{"formula": "Nb2WCN2", "sg": "No. 38", "xc": "DFT-HSE06", "lowest optical phonon frequency at Γ (imaginary shown as negative) [cm^-1]": 165.2}
{"formula": "Lu2WO6", "sg": "No. 121", "xc": "rev-vdW-DF2+U", "remark": "doubtful", "reciprocal of the direction-averaged inverse hole effective mass [mₑ]": 1.993}
{"formula": "Ba2FeO2F2", "sg": "No. 139", "xc": "DFT-HSE06", "bulk elastic modulus [GPa]": 85}
{"formula": "InAl2GaBAs5", "sg": "No. 8", "case": "+3% biaxial strain in the (001) plane", "xc": "DFT-r2SCAN", "volume [Å3/atom]": 23}
{"formula": "KInCl3", "sg": "No. 146", "xc": "DFT-HSE06", "calculated energy gap [eV]": 3.0}
{"formula": "Ga5P3AsSb", "sg": "No. 160", "xc": "DFT-PBEsol", "volume [Å3/atom]": 22}
{"formula": "strontium telluride", "sg": "No. 194", "case": "+2.4% uniaxial strain along [11-20], other dimensions held", "xc": "evGW0@r2SCAN", "calculated energy gap [eV]": 3.3, "observed": "unstrained SrTe (Fm-3m): smallest direct gap = 3.6 eV (optical spectroscopy)"}
{"formula": "Cu3Ga", "sg": "Pm-3m", "xc": "DFT-HSE06", "volume [Å3/atom]": 13}
{"formula": "zinc metasilicate", "sg": "No. 12", "xc": "PET-OMat-S (machine-learned potential)", "volume [Å3/atom]": 10, "observed": "ZnSiO3 (C2/c): volume = 11.05 Å³/atom (diffraction)"}
{"formula": "Ni6Ge2Si", "sg": "No. 189", "case": "+2% biaxial strain in the (0001) plane", "xc": "DFT-HSE06", "DOS within ~0.2 eV of EF [states/eV per atom]": 0.207}
{"formula": "10H-silicon carbide", "sg": "No. 156", "case": "-0.5% biaxial strain in the (10-10) plane", "xc": "DD-r2SCANH", "calculated minimum direct energy gap [eV]": 4.475, "observed": "unstrained SiC (3C, F-43m): smallest direct gap = 6.0 eV (298 K)"}
{"formula": "Ag3Sb11", "sg": "No. 8", "xc": "HSEsol", "calculated minimum direct energy gap [eV]": 0.949, "reciprocal of the direction-averaged inverse hole effective mass [mₑ]": 0.544}
{"formula": "TiRu2NiAl2", "sg": "Cmmm", "case": "on the lattice of TiRu2RhAl2", "xc": "DFT-r2SCAN", "lowest optical phonon frequency at Γ (imaginary shown as negative) [cm^-1]": 152.7}
{"formula": "FeCu2Ga4", "sg": "No. 139", "case": "-3% biaxial strain in the (100) plane, other dimensions held", "xc": "DFT-PBEsol", "DOS within ~0.2 eV of EF [states/eV per atom]": 0.460, "strain energy [meV atom⁻¹]": 26.09, "half-trace of the in-plane stress tensor (compression negative) [GPa]": -11.00}
{"formula": "AuPd", "sg": "No. 141", "case": "on the lattice of PtPd", "xc": "LDA (VWN)", "DOS within ~0.2 eV of EF [states/eV per atom]": 0.759}
{"formula": "YCuMnGe2", "sg": "No. 119", "case": "+1.5% uniaxial strain along [110], other dimensions held", "xc": "DFT-r2SCAN", "mean distance to the closest neighbouring atom [Å]": 2.609, "distance from yttrium to the closest atom in its first coordination shell [Å]": 3.126, "maximum distance from Y to its first-shell neighbors [Å]": 3.349}